Simulation summary

MnGeP$_{2}$ (space group I$\bar{4}$2d, tetragonal); BLYP (remark: in its own antiferromagnetic order); net magnetization 0.00 Bohr magnetons per atom
C15 TaV2 (space group Fd-3m); PBE+D3; net magnetization 0.00 Bohr magnetons per atom
thiospinel Cr$_{2}$MnS$_{4}$; vdW-DF-cx; net magnetization 0.14 Bohr magnetons per atom [lab value: saturation moment per atom = 0.1857 μB (powder, 4.2 K, magnetisation)]
D03 Fe$_{3}$Si; r2SCAN+rVV10; net magnetization 1.62 Bohr magnetons per atom [lab value: saturation moment per atom = 1.2 μB (DO3, extrapolated to 0 K)]
Bi2MnTe4 (space group R-3m); LAK; net magnetization 0.71 Bohr magnetons per atom
BaGd2CuO5 (space group Pnma); revPBE (remark: in its own antiferromagnetic order); net magnetization 0.00 Bohr magnetons per atom
Mn$_{2}$BaAs$_{2}$ (space group I4/mmm, tetragonal); HSE06 (remark: in its own antiferromagnetic order); net magnetization 0.00 Bohr magnetons per atom
WCl$_{4}$ (space group C2/m, monoclinic); optB88-vdW; net magnetization 0.00 Bohr magnetons per atom
C14 Mn$_{2}$Ti; r2SCAN0 (remark: in its own antiferromagnetic order); net magnetization 0.00 Bohr magnetons per atom
Pd2MnSn (space group Fm-3m); BLYP; net magnetization 1.04 Bohr magnetons per atom [lab value: saturation moment per atom = 1.05 μB (ground state)]
C15 Rh$_{2}$Lu; PBE; net magnetization 0.00 Bohr magnetons per atom
Cu$_{3}$Ba$_{2}$O$_{4}$Cl$_{2}$ (space group I4/mmm, tetragonal); rev-vdW-DF2; net magnetization 0.07 Bohr magnetons per atom
cubic Laves phase Al$_{2}$Ce; SCAN; net magnetization 0.44 Bohr magnetons per atom
Fe$_{4}$O$_{5}$ (space group Cmcm, orthorhombic); B3LYP; net magnetization 0.53 Bohr magnetons per atom
Pb$_{2}$V$_{3}$O$_{18}$Se$_{5}$ (space group Pnma, orthorhombic); RPBE (remark: it relaxed far from the starting structure; in its own antiferromagnetic order); net magnetization 0.00 Bohr magnetons per atom
brownmillerite Fe$_{2}$Ca$_{2}$O$_{5}$; r2SCAN+U (remark: in its own antiferromagnetic order); net magnetization 0.00 Bohr magnetons per atom
ferberite (WFeO$_{4}$) (space group P2/c, monoclinic); r2SCAN+U (remark: in its own antiferromagnetic order); net magnetization 0.00 Bohr magnetons per atom
intermetallic CeCoIn5 (space group No. 123); vdW-DF-cx; net magnetization 0.12 Bohr magnetons per atom
CaFeSi2O6 (space group C2/c); AM05; net magnetization 0.40 Bohr magnetons per atom
orthorhombic FeLuO$_{3}$ (space group Pnma, orthorhombic); HSE06+D3 (remark: in its own antiferromagnetic order); net magnetization 0.00 Bohr magnetons per atom [lab value: saturation moment per atom = 0.0108 μB (orthoferrite, in a saturating field, weak ferromagnetic moment of canted antiferromagnet)]
TiB (space group Pnma); optB88-vdW; net magnetization 0.00 Bohr magnetons per atom
CrS (space group C2/c); PBE+U (remark: in its own antiferromagnetic order); net magnetization 0.00 Bohr magnetons per atom
CeB$_{6}$ (space group Pm$\bar{3}$m, cubic); BLYP (remark: in its own antiferromagnetic order); net magnetization 0.00 Bohr magnetons per atom
Co2MnSn (space group Fm-3m); rev-vdW-DF2; net magnetization 1.26 Bohr magnetons per atom [lab value: saturation moment per atom = 1.258 μB (5 K, SQUID magnetometry)]
Fe2VSn (space group Fm-3m); r2SCAN0; net magnetization 0.86 Bohr magnetons per atom
YbVO4 (space group I41/amd); LDA; net magnetization 0.17 Bohr magnetons per atom
ZnEu$_{2}$Ge$_{2}$OS$_{6}$ (space group P$\bar{4}$2$_{1}$m, tetragonal); RPBE (remark: in its own antiferromagnetic order); net magnetization 0.00 Bohr magnetons per atom
columbite Nb$_{2}$MnO$_{6}$; B3LYP (remark: in its own antiferromagnetic order); net magnetization 0.00 Bohr magnetons per atom
Cr3C2 (space group Pnma); rVV10; net magnetization 0.00 Bohr magnetons per atom
CeVO4 (space group I41/amd); revPBE; net magnetization 0.17 Bohr magnetons per atom
rhombohedral FeBiO$_{3}$; BLYP (remark: in its own antiferromagnetic order); net magnetization 0.00 Bohr magnetons per atom [lab value: FeBiO3 (perovskite): saturation moment per atom = 0.01 μB (in a saturating field, 5 K, weak ferromagnetism of canted antiferromagnet, epitaxial film, SQUID magnetometry)]
Ni$_{3}$Si (space group Pm$\bar{3}$m, cubic); BLYP; net magnetization 0.00 Bohr magnetons per atom